Simulation summary

formula	symmetry	system	theory	remark	result	observed
boron monophosphide	P63/mmc, #194	two-dimensional crystal, 3L	HSE	-	calculated band gap 0.6 eV	bulk BP (F-43m): band gap = 2.0 eV (300 K)
BiSbTe3	R3m, #160	two-dimensional crystal, 3L	LDA	-	hole mass (harmonic mean over directions) 0.463 m_e	-
Li2ZnSi3	P3m1, #156	-	GGA-PBE	-	volume 16 Å³/atom	-
GeBi2Te4	R3m, #160	-	LDA	-	elastic constant C44 37.44 GPa; Poisson's ratio (Hill average) 0.236	-
Y2ScInN4(11-20) surface	R-3m, #166	5.0 Å thick film	GGA-PBEsol	-	mean distance to the nearest neighbour 2.168 Å; distance between the film's outermost nuclei 3.383 Å; shortest distance between two atoms 2.087 Å	-
IrPtSi2	Pmn21	(100) surface, 5.3 Å film	PET-OMat-S (machine-learned potential)	-	surface energy 1.8 J/m2	-
spinel cadmium orthosilicate	-	-	BLYP	-	formation energy -1.7 eV/atom	-
Ta4NbC5	C2/m	N substituting for C (next to 6 Ta), 1 in 15	MACE-MPA-0 (machine-learned potential)	-	substitution energy -0.8 eV	-
FeSe	P63/mmc	-	GGA-PBEsol	-	volume 15 Å³/atom	volume = 17.02 Å³/atom (diffraction)
FeCoNi2(110) surface	Pmmm, #47	8.0 Å thick film	PET-OMat-S (machine-learned potential)	-	surface energy 2.1 J/m2	-
PtPd2(001) surface	I4/mmm, #139	17.8 Å thick film	GGA-PBEsol	doubtful: it includes the strain energy of another functional's geometry	surface energy 1.9 J/m2	-
Cr2Si2Te5S	-	two-dimensional crystal	LDA	doubtful: it includes the strain energy of another functional's geometry	formation energy -0.1 eV/atom	-
α-copper indium selenide(110) surface	-	6.1 Å thick film	GGA-PBEsol	-	mean distance to the nearest neighbour 2.402 Å; distance between the film's outermost nuclei 4.496 Å; shortest distance between two atoms 2.325 Å	-
TaNbWSe4S2	-	neutral vacant S site (Va_S) (next to 2 Ta and 1 W) in a sheet, 27-atom supercell	HSE03	-	calculated widest gap near the Fermi level 1.104 eV; calculated gap between filled and empty levels 0.262 eV	-
TiSTe	-	P at the S position (P_S) in a sheet, +3% in-plane biaxial strain, 1 in 12 substituted	GGA-PBEsol	-	calculated gap between filled and empty levels 0.000 eV	-
wurtzite cadmium(II) telluride	P63mc, #186	-	HSE06@PBE	-	calculated band gap 1.5 eV	CdTe (hexagonal, P63mc): optical gap = 1.41 eV (SILAR-grown polycrystalline film, 272 nm thick, grain size about 22 nm)